{"formula": "NiNb", "sg": "#11", "xc": "BEEF-vdW", "V/N [Å^3/atom]": 14}
{"formula": "Ti2WRu", "sg": "Fm-3m", "xc": "PET-OMat-S (machine-learned potential)", "V/N [Å^3/atom]": 15}
{"formula": "ZnN", "sg": "#216", "xc": "DFT-PBEsol", "V/N [Å^3/atom]": 12}
{"formula": "HfAuGa", "sg": "#216", "xc": "DFT-HSE06", "V/N [Å^3/atom]": 20}
{"formula": "La2SbSe", "sg": "#123", "xc": "DFT (LDA)", "V/N [Å^3/atom]": 30}
{"formula": "HfZr2SiO8", "sg": "#121", "xc": "SevenNet-0 (machine-learned potential)", "V/N [Å^3/atom]": 11}
{"formula": "LaTi2Ir2", "sg": "I4/mmm", "xc": "WC", "V/N [Å^3/atom]": 20}
{"formula": "YNiIn2", "sg": "Cmcm", "observed": "volume 20.52 Å³/atom (diffraction)", "xc": "AM05", "V/N [Å^3/atom]": 20}